First-principles data

When monoclinic RbCu2(SO4)2(OH)·H2O (Cm, No. 8) is calculated with r²SCAN, the volume is 11.1 Å³/atom.
When the (11-1) surface of Ba19In9N9 (C2/m) is calculated with r²SCAN+rVV10, the work function is 2.34 eV.
When tetragonal K2ZnCl2F2 (I4/mmm, No. 139) is calculated with HSE, the calculated band gap is 6.12 eV.
We ran r²SCAN on Pd2Cu5Al (P4/mmm) and found that its bulk modulus is 167 GPa.
We ran r²SCAN+rVV10 on tetragonal Sc2Te (P4/nmm, No. 129) and found that its density is 5.33 g/cm³, its energy above competing phases is 30 meV/atom, its cohesive energy is 4.54 eV/atom and its states at Fermi level is 0.55 per eV per atom.
We ran r²SCAN on cinnabar mercury telluride and found that its volume is 32.8 Å³/atom. Measurements on HgTe (F-43m) find a volume of 34.01 Å³/atom (diffraction).
When rhombohedral Pb2HfZrO6(02-21) (R3, No. 146) is calculated with r²SCAN, the surface energy is 1.15 J/m2.
We ran r²SCAN+rVV10 on orthorhombic RbInH2 (Cmcm, No. 63) and found that its density is 3.65 g/cm³, its energy above competing phases is -39 meV/atom and its cohesive energy is 2.28 eV/atom.
When cubic MgCd3Te4 (P-43m, No. 215) is calculated with r²SCAN+rVV10, the volume is 34.3 Å³/atom.
When monoclinic K7NaPb4Cl16 (Cm, No. 8) is calculated with r²SCAN+rVV10, the density is 3.35 g/cm³, the energy above competing phases is 23 meV/atom and the cohesive energy is 3.38 eV/atom.
We ran r²SCAN on orthorhombic LaMn4Si2 (Cmmm, No. 65) and found that its formation energy is -0.41 eV/atom.
When monoclinic CaV4O8 (C2/m, No. 12) (element: V) is calculated with PBEsol+U+V, the mean U by linear response is 6.08 eV, the mean V to the ligands by linear response is 1.04 eV and the d share of the valence-band top by PBEsol+U+V is 42 %.
We ran r²SCAN+rVV10 on the (102) facet of orthorhombic thallium chromate (Tl2CrO4) (Pnma, No. 62) (NSP calculation) and found that its surface energy is 0.32 J/m2.
We ran the study of doping limits (r²SCAN+rVV10, against HSE06's band edges) on monoclinic Na2ZnGeO4 (Pc, No. 7) and found that its n-type doping limit below the conduction-band bottom is -0.173 eV and its p-type doping limit above the valence-band top is 1.58 eV.
When orthorhombic ZrFeSi (Pnma, No. 62) (NSP calculation) is calculated with r²SCAN+rVV10, the volume is 14.6 Å³/atom.
We ran r²SCAN on CuNbO3F (P-1) and found that its net magnetic moment is 0.00 μB/atom.